DFT results

- Ta<sub>3</sub>NbO<sub>10</sub> (#6), at p = 5 GPa: DFT (PBE) conduction-band effective mass 0.56 m₀
- titanium nitride (TiN), +1% (001) biaxial strain: PET-MAD-S 1.6 (machine-learned potential) average volume per atom 9.7 Å³/atom; vs lab value: unstrained TiN (Fm-3m): volume 9.49 Å³/atom (diffraction)
- CdHg4ZnTe6 (Cm): HSE03 calculated VBM–CBM gap 0.43 eV
- h-boron nitride (#194), uniaxially strained by +1.6% along [1-100]: rev-vdW-DF2 (remark: doubtful) directionally averaged hole effective mass (harmonic mean) 0.975 m₀
- cubic palladium disulfide: AM05 density of states within about 0.4 eV of the Fermi energy 0.568 states/eV per atom
- Sn4S5Se2Te (Cm): DFT-LDA density of states within about 0.4 eV of the Fermi energy 0.160 states/eV per atom
- CeAu4Si2 (Cmmm), +1.5% (100) biaxial strain: DFT (PBE) (remark: doubtful) density of states within about 0.2 eV of the Fermi energy 1.270 states/eV per atom, spin polarization ratio near the Fermi energy 68.47 %
- TaSiGeC (#160): LAK (remark: doubtful: it includes the strain energy of another functional's geometry) ΔH<sub>f</sub> 0.34 eV per atom
- Ga2BAs2Sb (Cm): PW91 (remark: doubtful: it includes the strain energy of another functional's geometry) ΔH<sub>f</sub> -0.02 eV per atom
- Ga6PAs5 (P3m1): GFN1-xTB (tight binding) G<sub>H</sub> 28.62 GPa, isotropic Young's modulus in the Voigt–Reuss–Hill (VRH) scheme 73.75 GPa, elastic stiffness coefficient c<sub>11</sub> 101.1 GPa, elastic stiffness coefficient c<sub>12</sub> 40.65 GPa, elastic stiffness coefficient c<sub>13</sub> 33.94 GPa, elastic stiffness coefficient c<sub>33</sub> 103.2 GPa
- Gd<sub>5</sub>Ge<sub>2</sub>Sb<sub>2</sub> (#64): PBE+U net spin moment 4.21 μB per atom
- MnGa4 (Im-3m), -3% uniaxial strain along [111]: DFT (PBE) maximum local spin moment 1.146 μ_B, elastic strain energy 8.337 meV atom⁻¹, stress along the uniaxial loading direction (positive for tension) -5.310 GPa; vs lab value: MnGa4 (Im-3m): ordered moment 0.8 μB (for Mn, at 1.5 K, by neutron powder diffraction, on a polycrystal)
- Mo<sub>3</sub>S<sub>4</sub>Se<sub>2</sub>, 2D form, biaxial strain ε<sub>∥</sub> = -0.5%: GFN1-xTB (tight binding) (remark: without LO-TO splitting) highest phonon wavenumber at q = 0 (without LO–TO splitting) 392 cm^-1
- Ge2Si3 (Imm2): GFN1-xTB (tight binding) average volume per atom 22.9 Å³/atom
- silica (SiO<sub>2</sub>) (#15): DFT (PBE) lattice parameter a 8.955 angstrom, cell parameter along the b axis 5.023 angstrom, cell length c 8.957 angstrom, density 2.132 g/cm3, nearest-neighbor distance averaged over all atoms 1.620 angstrom, lattice parameter β (conventional cell) 111.7 deg; vs lab value: SiO2 (amorphous, silica glass): density 2.21 g/cm³
- In<sub>4</sub>AlPAs<sub>4</sub> (#8), -3% (010) biaxial strain, out-of-plane dimension fixed: DFT (PBEsol) directionally averaged hole effective mass (harmonic mean) 0.092 m₀, elastic strain energy 22.99 meV atom⁻¹, half-trace of the in-plane stress tensor (compression negative) -4.906 GPa